DFT results

HSE predicts that Rb5InBr6 in C2/m, #12 has a calculated minimum direct band gap of 4.39 eV and a calculated electronic band gap Eg with SOC included of 4.35 eV. HSE gives SiTeCl in C2/m, #12 a calculated minimum direct band gap of 2.61 eV, a calculated electronic band gap Eg with SOC included of 2.13 eV and a calculated minimum direct band gap with spin-orbit coupling of 2.63 eV. HSE gives Sr(VO)2(PO4)2 in Fdd2, #43 a calculated minimum direct band gap of 3.25 eV. HSE predicts that Ag2NiVS4 in P-42m, #111 has a calculated minimum direct band gap of 1.66 eV. r2SCAN+rVV10 gives TlLaS2 in R-3m, #166 a calculated minimum direct band gap of 2.78 eV and a calculated electronic band gap Eg with SOC included of 2.19 eV. HSE gives Pu3Br7F in Cm, #8 a calculated minimum direct band gap of 0.20 eV. HSE predicts that C15H16ClN3O4 in P-1, #2 has a calculated minimum direct band gap of 3.59 eV and a calculated electronic band gap Eg with SOC included of 3.58 eV. HSE gives BaCaSe2 in R-3m a calculated minimum direct band gap of 3.31 eV, a calculated electronic band gap Eg with SOC included of 2.57 eV and a calculated minimum direct band gap with spin-orbit coupling of 3.21 eV. HSE gives AcCrO4 in I41/amd, #141 a calculated minimum direct band gap of 2.29 eV and a calculated electronic band gap Eg with SOC included of 2.29 eV. HSE predicts that Na3PaU2N6 in C2/m has a calculated minimum direct band gap of 3.01 eV. HSE gives LaTiO2N in P1 a calculated minimum direct band gap of 1.51 eV and a calculated electronic band gap Eg with SOC included of 1.51 eV. HSE gives Li2U2ZrS6 in C2/m, #12 a calculated minimum direct band gap of 0.31 eV. HSE predicts that Sr3Se2I2 in C2/m has a calculated minimum direct band gap of 3.87 eV, a calculated electronic band gap Eg with SOC included of 3.48 eV and a calculated minimum direct band gap with spin-orbit coupling of 3.80 eV. r2SCAN+U gives Fr2LiMn3F12 in R-3, #148 a calculated minimum direct band gap of 2.01 eV and a calculated electronic band gap Eg with SOC included of 1.90 eV. HSE gives CuAlBrCl3 in P1, #1 a calculated minimum direct band gap of 4.57 eV and a calculated electronic band gap Eg with SOC included of 4.48 eV. When CuAlBrCl3 (alloy, P-42c) is measured, the optical gap is 4.39 eV (diffuse reflectance onset). HSE predicts that TbMoB4 in Pbam, #55 (remark: 4f levels left out) has a calculated minimum direct band gap of 0.58 eV. HSE gives Tl3GeTe3 in P-1 a calculated minimum direct band gap of 1.06 eV, a calculated electronic band gap Eg with SOC included of 0.90 eV and a calculated minimum direct band gap with spin-orbit coupling of 0.93 eV. r2SCAN+rVV10 gives YAgTeSe in Cmm2, #35 a calculated minimum direct band gap of 0.95 eV and a calculated electronic band gap Eg with SOC included of 0.94 eV. HSE predicts that SrLaMnTiO6 in Pc has a calculated minimum direct band gap of 2.61 eV. HSE gives Ba(PF6)F in P-1, #2 a calculated minimum direct band gap of 8.69 eV and a calculated electronic band gap Eg with SOC included of 8.68 eV. r²SCAN gives VO(AsO4) in P21/c, #14 a calculated minimum direct band gap of 2.67 eV. r2SCAN+rVV10 gives C18H28CoN6O12 in P-1, #2 a calculated minimum direct band gap of 1.97 eV. r²SCAN gives Ac2Hg3O6 in C2/m, #12 a calculated minimum direct band gap of 2.79 eV and a calculated electronic band gap Eg with SOC included of 2.68 eV. HSE gives K2SnP2 in Ibam, #72 a calculated minimum direct band gap of 2.30 eV, a calculated electronic band gap Eg with SOC included of 2.16 eV and a calculated minimum direct band gap with spin-orbit coupling of 2.30 eV.